First-principles data

When unstrained Sn (beta-Sn, body-centred tetragonal, I41/amd) is measured, the highest zone-centre phonon is 125.1 cm⁻¹ (300 K, Raman scattering). GFN1-xTB (tight binding) predicts that hexagonal diamond Sn (space group P63/mmc) (-3% biaxial strain in the (11-20) plane, other dimensions held) (remark: without LO-TO splitting) has a highest-frequency Γ mode without LO–TO splitting of 240 cm⁻¹.

As measured, O2Ti (P42/mnm) has a volume of 10.40 Å³/atom (diffraction). Buckingham (force field) gives O₂Ti-B a V/N of 11.9 Å³ per atom.

SevenNet-l3i5 (machine-learned potential) predicts that CdMgSe₄Zn₂ (space group P3m1, no. 156) has a V/N of 26.1 Å³ per atom.

WC predicts that Ge₆SeTe₅ (space group Cm, no. 8) (remark: doubtful: it includes the strain energy of another functional's geometry) has a formation enthalpy of -0.11 eV atom⁻¹.

MACE-MPA-0 (machine-learned potential) predicts that HfNbSe₄ (space group P4̄m2, no. 115) has a formation enthalpy of -0.69 eV atom⁻¹.

r²SCAN predicts that CaCu₂F₈V (space group I4̄, no. 82) has a total magnetic moment per atom of 0.08 μB/atom.

LAK predicts that P₃TaVW (space group Cm, no. 8) has a N(E) within ~0.2 eV of E_F of 0.413 states/eV per atom.

HSE06@PBE gives Al4SbP3 (space group P-43m) a calculated E_g^dir of 1.186 eV.

PBEsol+D3 gives layered alpha-AlLiO₂ (biaxially strained by +2.4% in the (0001) plane, cell otherwise fixed) a calculated VBM–CBM gap of 5.77 eV.

PBE predicts that CuAl2-type AgIn₂ (biaxially strained by +1.6% in the (001) plane, cell otherwise fixed) (remark: doubtful: the k-mesh, or the interpolation on it, may be too coarse) has a N(E) within ~0.2 eV of E_F of 0.439 states/eV per atom, a ΔE vs. the undeformed cell of 4.280 meV per atom and a half-trace of the in-plane stress tensor (compression negative) of 1.627 GPa.

MACE-MPA-0 (machine-learned potential) gives GaIn₃Sb₄ (space group Pmm2, no. 25) a V/N of 34.4 Å³ per atom.

PBE predicts that N₄Sn₂Zr (space group Pm, no. 6) has a V/N of 17.2 Å³ per atom.

PBE gives Ge₃N₄ (space group Fd3̄m, no. 227) (constrained to the Si₃N₄ lattice) an average nearest-neighbor distance ⟨d_NN⟩ of 1.812 Å and a Ge-site bond distance averaged over the first neighbor shell of 1.866 Å.

As measured, O3Y2 (Ia-3) has a band gap of 5.6 eV (approximate value). HSE06 gives O₃Y₂ (space group R3̄c, no. 167) a calculated VBM–CBM gap of 6.03 eV.

SevenNet-l3i5 (machine-learned potential) predicts that Zn2HfSiO6 (space group R3) has a lowest q = 0 optical phonon frequency ν_opt (minus sign if imaginary) of 104.0 cm⁻¹.

PET-MAD-S 1.6 (machine-learned potential) predicts that Al₃C₄Ti₂ (space group P6₃/mmc, no. 194) has a shear modulus (VRH average) of 144.9 GPa, an isotropic Young's modulus in the Voigt–Reuss–Hill (VRH) scheme of 340.4 GPa, a c11 of 388.1 GPa, a c12 of 122.2 GPa, a c13 of 65.95 GPa and a c33 of 305.1 GPa.

PBEsol predicts that MgZnO2 (space group P-4m2) has a V/N of 11.8 Å³ per atom.

r²SCAN+rVV10 predicts that GeSSe (space group P3m1, no. 156) ([11̄00] axis strained uniaxially by -0.5%) has a calculated VBM–CBM gap of 0.28 eV.

PBE predicts that GeN₈Si₅ (space group I4̄, no. 82) ((001) biaxial strain, ε = +0.8%) has a ΔE vs. the undeformed cell of 1.322 meV per atom and a half-trace of the in-plane stress tensor (compression negative) of 2.761 GPa.

PBE+D3(BJ) gives Pt2SSe3 (space group Cm) (+1.6% biaxial strain in the (100) plane) a N(E) within ~0.2 eV of E_F of 0.206 states/eV per atom, a ΔE vs. the undeformed cell of 5.879 meV per atom and a half-trace of the in-plane stress tensor (compression negative) of 3.154 GPa.

PBEsol predicts that MoIn4 (space group Immm) (at 2 GPa) has a total magnetic moment per atom of 0.20 μB/atom.

PBEsol predicts that NbO₆Zr₂ (space group Immm, no. 71) (under 4 GPa pressure) has a V/N of 10.4 Å³ per atom.

PBEsol predicts that MoO₄W (space group Pnc2, no. 30) has a N(E) within ~0.4 eV of E_F of 0.341 states/eV per atom.

MEAM (force field) gives Co₂Pd (space group P3̄m1, no. 164) ((0001) biaxial strain, ε = -2%) a lowest q = 0 optical phonon frequency ν_opt (minus sign if imaginary) of 150.0 cm⁻¹.